{"compound": "NaSc(SeO3)2", "space_group": "Pnma", "method": "hybrid DFT (HSE06)", "calculated minimum vertical gap between the valence and conduction bands [eV]": 5.45, "experiment": "optical gap = 5.5 eV (298 K, UV-vis diffuse reflectance)"}
{"compound": "α-lead orthovanadate", "method": "DFT (r2SCAN)", "optical dielectric constant": 5.00, "min. optical phonon freq. (Γ point) [cm-1]": 41, "highest phonon frequency at Γ with the non-analytical term correction [cm-1]": 901, "average frequency ω_avg of the polar lattice vibrations [cm-1]": 66}
{"compound": "LiAsSeS", "space_group": "Cc", "method": "AMSET without the carriers' screening of phonons (r2SCAN's bands fitted to HSE06's, with spin-orbit coupling)", "p-type Seebeck coefficient S (10¹⁹ cm⁻³, 300 K, AMSET) [μV K⁻¹]": 365, "intrinsic hole–polar-phonon scattering rate at 300 K [per ps]": 59.9, "Fröhlich scattering fraction for holes in the impurity-free crystal at 300 K [%]": 66}
{"compound": "LuAgPb", "space_group": "F-43m", "method": "isotropic Eliashberg theory in PBEsol, with spin-orbit coupling", "isotropic Migdal–Eliashberg critical temperature including the spin-orbit interaction [K]": 0.0}
{"compound": "uranium diboride", "space_group": "P6/mmm", "method": "DFT (r2SCAN)", "atomic volume [Å^3/atom]": 11.1, "experiment": "volume = 11.28 Å³/atom (diffraction)"}
{"compound": "V3OBr6", "space_group": "C2/m", "method": "r2SCAN+rVV10", "calculated bandgap energy [eV]": 0.89}
{"compound": "Ag3Al", "space_group": "Fm-3m", "method": "DFT (r2SCAN)", "atomic volume [Å^3/atom]": 16.7}
{"compound": "Sn(OH)2", "space_group": "C2/c", "method": "hybrid DFT (HSE06)", "calculated minimum vertical gap between the valence and conduction bands [eV]": 2.38}
{"compound": "W9Al2Si", "space_group": "P4_2/mmc", "method": "DFT (r2SCAN)", "58.4 nm reflectivity calculated with time-dependent DFT [%]": 35.4, "30.4 nm reflectivity calculated with time-dependent DFT [%]": 0.33, "attenuation length at a wavelength of 58.4 nm from time-dependent DFT [nm]": 8.0, "attenuation length at a wavelength of 30.4 nm from time-dependent DFT [nm]": 25.3}
{"compound": "AuOBr", "space_group": "P2_1/c", "method": "r2SCAN+D4", "atomic volume [Å^3/atom]": 20.6}
{"compound": "RbKLuF5", "space_group": "C2/m", "method": "r2SCAN+rVV10", "εs": 6.2}
{"compound": "Li3MgCd2As3", "space_group": "I-4m2", "system": "temperature: 300, grain: 50", "method": "Boltzmann equation in PET-MAD (on a structure that the potential relaxed and DFT didn't)", "thermal-conductivity-weighted median phonon mean free path at 300 K from the BTE with a machine-learning interatomic potential [nm]": 85.8, "mean phonon thermal conductivity κph at 300 K and 50 nm grain size from the Boltzmann transport equation with a machine-learned interatomic potential [W m⁻¹ K⁻¹]": 1.6}
{"compound": "AuRhO2", "space_group": "P6_3/mmc", "method": "DFT (r2SCAN)", "magnetic moment per atom [μ_B/atom]": 0.00}
{"compound": "LiTaCoH5", "space_group": "Imm2", "method": "DFT (r2SCAN)", "atomic volume [Å^3/atom]": 7.2}
{"compound": "CaZn2Al2", "space_group": "I4/mmm", "method": "DFT-PBEsol", "magnetic moment per atom [μ_B/atom]": 0.00}
{"compound": "Hg(NH2)Br", "space_group": "Pmma", "method": "r2SCAN+D4", "density [g/cm³]": 5.95, "formation energy ΔEcp relative to the most competing phases [meV per atom]": 114}
{"compound": "Ac3AlC", "space_group": "Pm-3m", "method": "DFT (r2SCAN)", "formation energy [eV atom⁻¹]": -0.10}
{"compound": "YPdH3", "space_group": "Pm-3m", "method": "a learned potential, on a structure that the potential relaxed and DFT didn't", "V_MLIP (MLIP-relaxed geometry, not DFT-relaxed) [Å^3/atom]": 9.84, "E_f (MLIP energy and geometry, not DFT-relaxed) [eV atom⁻¹]": -0.463, "energy relative to competing phases from a machine-learning potential, on a geometry optimized with the potential but not with DFT [meV per atom]": 169}
{"compound": "In3AsS3", "space_group": "Amm2", "method": "DFT (r2SCAN)", "atomic volume [Å^3/atom]": 28.2}
{"compound": "Ba3Ge2C6H3", "space_group": "R3m", "method": "phonons alone in r2SCAN, at 300 K", "mean free path of conduction electrons at 300 K with the r2SCAN meta-GGA [nm]": 24.0}
{"compound": "rock-salt CaO", "space_group": "Fm-3m", "method": "DFT (r2SCAN)", "density [g/cm³]": 3.38, "formation energy ΔEcp relative to the most competing phases [meV per atom]": -965, "atomisation energy per atom [eV atom⁻¹]": 5.68, "experiment": "density = 3.3453 g/cm³ (rock salt, 299 K, X-ray density), cohesive energy = 254.7 kcal/mol (experimental atomization energy per formula unit)"}
{"compound": "PtGaGe", "space_group": "P4/nmm", "method": "DFT (r2SCAN)", "solar-weighted absorptance of a planar surface [%]": 31, "quasi-static Q_LSPR (−ε1/ε2) at 800 nm": 0.85, "R at 800 nm [%]": 76, "luminous transmittance in daylight (10 nm film) [%]": 30, "difference in reflectivity between polarization directions at a wavelength of 800 nm [points]": 3}
{"compound": "CaIn2Te", "space_group": "P4/mmm", "method": "DFT-PBEsol", "magnetic moment per atom [μ_B/atom]": 0.00}
{"compound": "K2CuP", "space_group": "Cmcm", "system": "temperature: 600, doping: 21", "method": "a relaxation time of 10 fs in r2SCAN with spin-orbit coupling", "(S²σ)_max for electron doping (CRTA, τ = 10 fs, T = 600 K) [μW/(cm K²)]": 10.3, "maximum p-type power factor at 600 K (τ = 10 fs) [μW/(cm K²)]": 19.7}